Computed values

V$_2$NbCN$_2$ (Amm2, orthorhombic)
functional: PBEsol
remark: without LO-TO splitting
highest zone-center phonon frequency: 637 cm⁻¹

diiron silicide (Fe$_2$Si) (P$\bar{3}$m1, trigonal), (0001)-plane biaxial strain: +1%, cell clamped out of plane
functional: PBEsol
remark: without LO-TO splitting
highest zone-center phonon frequency: 355 cm⁻¹

ordered Cd$_{0.25}$Zn$_{0.75}$S$_{0.75}$Se$_{0.25}$ (R3m, rhombohedral)
functional: SevenNet-0 (machine-learned potential)
remark: without LO-TO splitting
highest zone-center phonon frequency: 295 cm⁻¹

YBiO2I2 (P4mm), +3% biaxial strain in the (001) plane, other dimensions held
functional: r²SCAN+D3(BJ)
remark: without LO-TO splitting
highest zone-center phonon frequency: 454 cm⁻¹

MoZrS$_4$ (Pm, monoclinic), ε$_{biax}$ = +1.5% in the (001) plane
functional: GFN1-xTB (tight binding)
remark: doubtful: it relaxed to a cell whose proportions differ from the given one's by over 8%; without LO-TO splitting
highest zone-center phonon frequency: 334 cm⁻¹

SnPt3Se8 (C2/m)
functional: rVV10
remark: without LO-TO splitting
highest zone-center phonon frequency: 209 cm⁻¹

PtVTi$_2$ (P4/mmm, tetragonal)
functional: PBEsol
remark: without LO-TO splitting
highest zone-center phonon frequency: 306 cm⁻¹

Zr$_2$HfGeO$_8$ (C2/m, monoclinic)
functional: PET-OMAD-S (machine-learned potential)
remark: without LO-TO splitting
highest zone-center phonon frequency: 771 cm⁻¹

AlCdCuS$_3$ (Cm, monoclinic), ε$_{biax}$ = -2% in the (001) plane
functional: r2SCAN
remark: without LO-TO splitting
highest zone-center phonon frequency: 474 cm⁻¹

SnHf$_3$ (P6$_3$/mmc, hexagonal)
functional: HSE06
remark: without LO-TO splitting
highest zone-center phonon frequency: 160 cm⁻¹

Zn$_2$CuTa (P4/mmm, tetragonal)
functional: PBEsol
remark: without LO-TO splitting
highest zone-center phonon frequency: 228 cm⁻¹

fluorite-type gold dialuminide, ε$_{biax}$ = -1.2% in the (001) plane
functional: HSE06
remark: without LO-TO splitting
highest zone-center phonon frequency: 271 cm⁻¹

In$_2$SSe$_2$ (I4$_1$md, tetragonal)
functional: PET-OMat-S (machine-learned potential)
remark: without LO-TO splitting
highest zone-center phonon frequency: 328 cm⁻¹

SnGeSe4 (C2)
functional: HSE06
remark: without LO-TO splitting
highest zone-center phonon frequency: 290 cm⁻¹

SnSe$_2$O$_6$ (P2$_1$/c, monoclinic)
functional: SevenNet-l3i5 (machine-learned potential)
remark: without LO-TO splitting
highest zone-center phonon frequency: 829 cm⁻¹

wurtzite LiF (P63mc)
functional: PBEsol
remark: without LO-TO splitting
highest zone-center phonon frequency: 530 cm⁻¹
measured: LiF (Fm-3m): highest zone-centre phonon = 305.2 cm⁻¹